| Compound | Symmetry | expt. | Functional | Volume [Å³/atom] |
|---|---|---|---|---|
| CaMg8Be7Te16 | I-4, No. 82 | - | HSEsol | 28 |
| PrYMg6 | R-3m, No. 166 | - | r²SCAN | 25 |
| Er3Zn7Ga4 | C2/m | - | r²SCAN | 17 |
| Zn12ThSi5O24 | P1, No. 1 | - | r2SCANh | 13 |
| (NH4)2C4O6N8·2H2O | P-1 | volume 9.45 Å³/atom (173 K, diffraction) | r2SCAN+rVV10 | 9 |
| Ca4SnN4 | P-1, No. 2 | - | HSE | 17 |
| Ta2Mo2C3 | C2/m | - | GGA-PBEsol | 12 |
| Ba3Ti3O6(BO3)2 | P-62m, No. 189 | volume 13.03 Å³/atom (diffraction) | HSE | 13 |
| Mn14FeCo | P4/mmm, No. 123 | - | r²SCAN | 14 |
| AuSiP | R3m | - | r2SCAN+rVV10 | 20 |
| MgIn2Te4 | R-3m, No. 166 | - | r2SCAN+rVV10 | 34 |
| Y3GaS2 | Cmcm, No. 63 | - | r2SCAN+rVV10 | 22 |
| Zr5Sb4 | P63/mcm | - | GGA-PBEsol | 22 |
| TiSnO4 | I41md | - | r²SCAN | 11 |
| Mn2Al2Ge | C2/m, No. 12 | - | r²SCAN | 15 |
| ordered RaZr0.125Ti0.875O3 | I4mm, No. 107 | - | r²SCAN | 14 |
| Ca5Al2Sb6 | Pbam, No. 55 | - | r²SCAN | 29 |
| Ba23Sr8CdO32 | P4/mmm, No. 123 | - | r2SCAN0 | 20 |
| Y2SiTe | R-3m, No. 166 | - | r2SCAN+rVV10 | 27 |
| Cs2WF7 | Pnma, No. 62 | - | r2SCAN+U | 20 |
| Ag2HgGeTe2S2 | Pmn21 | - | r2SCAN+rVV10 | 27 |
| PrTa2N4 | Cmcm | - | r²SCAN | 12 |
| NaTmTe2 | R-3m, No. 166 | - | r2SCAN+rVV10 | 30 |
| AgIn16Nb15O48 | P1, No. 1 | - | r2SCAN+rVV10 | 16 |
| Mg2IrSn | P6_3/mmc, No. 194 | - | GGA-PBEsol | 19 |
| 1T-MoS2 | P-3m1 | MoS2 (R3m): volume 17.61 Å³/atom (diffraction) | rev-vdW-DF2 | 18 |
| 6H-perovskite Ba3CoSb2O9 | - | volume 14.29 Å³/atom (diffraction) | r2SCAN+U | 14 |
| double perovskite NaLa2TaO6 | - | - | r²SCAN | 14 |
| Mg24CdZn4Ni3O32 | I4/mmm | - | r2SCAN+U | 9 |
| W2Si | I4/mcm, No. 140 | - | r²SCAN | 14 |
| La3NiGa | C2/m, No. 12 | - | r²SCAN | 26 |
| CuZnGaS3 | I-42d, No. 122 | - | HSE | 19 |